First-principles data

crystal; space group; system; method; remark; highest zone-center phonon frequency [cm⁻¹]; expt.
ordered Si₀.₅Ge₀.₁₂₅Sn₀.₃₇₅; Cm, No. 8; -; PET-OMat-S (machine-learned potential); without LO-TO splitting; 452; -
CdI2; -; sheet, -1.5% biaxial strain in its plane; PBEsol+D3; without LO-TO splitting; 167; -
AlGa₅N₆; Cm, No. 8; -; GGA-PBE; without LO-TO splitting; 709; -
Ca6BiSiN2; Fm-3m; -; GGA-PBEsol; without LO-TO splitting; 413; -
CuAu-ordered silver indium selenide; P-4m2, No. 115; +3% (110) biaxial strain, out-of-plane dimension fixed; MACE-MPA-0+D3(BJ) (machine-learned potential); without LO-TO splitting; 182; unstrained AgInSe2 (I-42d): highest zone-centre phonon 219 cm⁻¹ (single crystal, polarised far-infrared reflectivity at room temperature)
phosphorus; Cmce, No. 64; +0.5% biaxial strain parallel to (010); DFT-LDA; without LO-TO splitting; 443; unstrained P (orthorhombic A17 black phosphorus, Cmce): highest zone-centre phonon 467 cm⁻¹ (Raman)
TiCrSb; P-62m; -; PET-OMat-S (machine-learned potential); without LO-TO splitting; 281; -
GePt₂SiTi₂; P-4m2, No. 115; -; PW91; without LO-TO splitting; 330; -
CGeSn₂; Pm, No. 6; -; PET-OMat-S (machine-learned potential); without LO-TO splitting; 776; -
Cu₇Ni; C2/m, No. 12; -; EAM (force field); without LO-TO splitting; 263; -
ordered In₀.₇₅Ga₀.₂₅Sb; R3m, No. 160; -; PET-OMat-S (machine-learned potential); without LO-TO splitting; 191; -
O₅SnTe; Pnma, No. 62; -; MACE-MPA-0 (machine-learned potential); without LO-TO splitting; 852; -
KCd4P3; R-3m; -; PET-OMAD-S (machine-learned potential); without LO-TO splitting; 269; -
LiNiAl2; Fm-3m; at 8 GPa; DFT-LDA; without LO-TO splitting; 532; -
Na₂O₂Pt; Immm, No. 71; -; GGA-PBE; without LO-TO splitting; 529; -
ordered Mg₀.₅Zn₀.₅O; P3m1, No. 156; [11-20] axis strained uniaxially by +3%; GGA-PBEsol; without LO-TO splitting; 533; -
BGaP₂; P3m1, No. 156; -; PW91; without LO-TO splitting; 694; -
PbSi7C8; P3m1; -; PET-MAD-S 1.6 (machine-learned potential); without LO-TO splitting; 902; -
cubic gallium antimonide; -; -; PET-MAD-S 1.6+D3(BJ) (machine-learned potential); without LO-TO splitting; 227; highest zone-centre phonon 226 cm⁻¹ (by Raman scattering, on a bulk sample)
niobium carbide; Fm-3m, No. 225; with the lattice vectors of HfC; SevenNet-l3i5 (machine-learned potential); without LO-TO splitting; 377; unstrained NbC (Fm-3m): zone-centre TO phonon 17 THz, or 567 cm⁻¹ (zone-centre optical mode, TO and LO not distinguished)
ordered NiS₀.₅Te₀.₅; P-6m2, No. 187; -; SevenNet-l3i5 (machine-learned potential); without LO-TO splitting; 263; -
PtS2; P-3m1; -1.5% uniaxial strain along [11-20]; DFT-LDA; without LO-TO splitting; 335; PtS2 (P-3m1): highest zone-centre phonon 343 cm⁻¹ (film, Raman)
epsilon-InSe; P-6m2; -; PET-MAD-S 1.6+D3(BJ) (machine-learned potential); without LO-TO splitting; 233; highest zone-centre phonon 226 cm⁻¹ (Raman scattering)
Ca2Cl3Br; P3m1; -; PBE+D3(BJ); without LO-TO splitting; 281; -